DFT results

Task: estimate the RPBE+D3 result for ordered InTe₀.₅Se₀.₅ [R3m].
Answer: volume 33.9 Å³ per atom

Task: estimate the DFT-PBEsol result for MnCo₇ [P4/mmm].
Answer: volume 10.3 Å³ per atom

Task: estimate the DFT-PBEsol result for CoMnO₃ [R3̄] (biaxially strained by +0.8% in the (0001) plane) (remark: not the ground state).
Answer: volume 9.4 Å³ per atom

Task: estimate the DFT-PBE result for Al₇N₂P₃As₂ [Imm2].
Answer: volume 18.0 Å³ per atom

Task: estimate the PBE+rVV10L result for bcc Au.
Answer: volume 17.7 Å³ per atom
Experiment gives Au (Fm-3m) a volume of 16.96 Å³/atom (diffraction).

Task: estimate the DFT-PBEsol result for Fe₂Co₃Ni₃ [P4mm].
Answer: volume 10.6 Å³ per atom

Task: estimate the DFT (LDA) result for VSn₂S₆ [P3̄m1] (at p = 3 GPa).
Answer: volume 18.5 Å³ per atom

Q: What does MACE-MPA-0 (machine-learned potential) give for Ga₂NP [R3m]?
A: The volume is 16.2 Å³ per atom.

Task: estimate the DFT-PBE result for CaGa₂As₂ [R3̄m] (uniaxial strain ∥ [112̄0]: -1%).
Answer: volume 23.6 Å³ per atom

Task: estimate the DFT (LDA) result for Sr₂In₂AlPb [P3m1] (uniaxial strain ∥ [11̄00]: +3.6%).
Answer: volume 27.9 Å³ per atom

Task: estimate the rev-vdW-DF2 result for TaWS2Te2 [Cm] (+1% uniaxial strain along [010]).
Answer: volume 22.0 Å³ per atom

Task: estimate the MACE-MPA-0 (machine-learned potential) result for Fe₂Co₂MnNi [P4/mmm].
Answer: volume 11.8 Å³ per atom

Q: What does PBE+D3(BJ) give for ordered W₀.₅Mo₀.₅Te₂ [Pmn2₁] (biaxially strained by +0.5% in the (001) plane)?
A: The volume is 24.6 Å³ per atom.

Task: estimate the r2SCAN+D4 result for LiBiO₂ [P4mm].
Answer: volume 14.0 Å³ per atom
As measured, LiBiO2 (Ibam) has a volume of 14.51 Å³/atom (diffraction).

Q: What does DFT-PBEsol give for Na₃BS₃ [C2/c]?
A: The volume is 20.3 Å³ per atom.
As measured, it has a volume of 20.90 Å³/atom (diffraction).

Q: What does DFT-r2SCAN give for In₅Bi₃ [I4/mcm] (at p = 4 GPa)?
A: The volume is 26.8 Å³ per atom.